{"compound": "FeCuMnGe3", "space_group": "Imma, orthorhombic", "method": "SOGGA", "remark": "doubtful: it includes the strain energy of another functional's geometry", "heat of formation [eV per atom]": -0.08}
{"compound": "GeCu2O4", "space_group": "C2/c, monoclinic", "method": "hybrid DFT (HSE06)", "calculated widest band gap in the vicinity of the Fermi level [eV]": 3.208, "calculated electronic gap between occupied and empty levels [eV]": 3.208, "maximum spin magnetic moment on a single atom [Bohr magnetons]": 0.763, "experiment": "GeCu2O4 (I41/amd): ordered moment 0.89 μB (for Cu, 2 K, neutron powder diffraction)"}
{"compound": "SnIn2Mg9", "space_group": "P4/mmm, tetragonal", "system": "Ag_Mg center (site 1 of 4), 1 in 36", "method": "hybrid DFT (HSE06)", "substitution energy [eV]": 0.04}
{"compound": "MgHgTe2", "space_group": "R3m, rhombohedral", "system": "(11-20) facet, 4.6 Å film", "method": "HSE06@PBE", "electron affinity [eV]": 3.27}
{"compound": "Hf2BN", "space_group": "Cmcm, orthorhombic", "method": "r2SCAN+SOC", "density of states within about 0.4 eV of the Fermi energy [states/eV per atom]": 0.285}
{"compound": "InAl3P3As", "space_group": "Cm", "system": "(010) surface, 4.0 Å film", "method": "N12-SX", "calculated Eg [eV]": 2.86}
{"compound": "KCl2", "space_group": "C2/m", "system": "(010) surface, 8.7 Å film", "method": "PBEsol+D3(BJ)", "remark": "doubtful: it includes the strain energy of another functional's geometry", "E_surf [J/m2]": 0.35}
{"compound": "HgCdSe2", "space_group": "I-42d, tetragonal", "system": "neutral V_Hg center, 32-atom cell", "method": "DFT-PBEsol", "calculated electronic gap between occupied and empty levels [eV]": 0.000}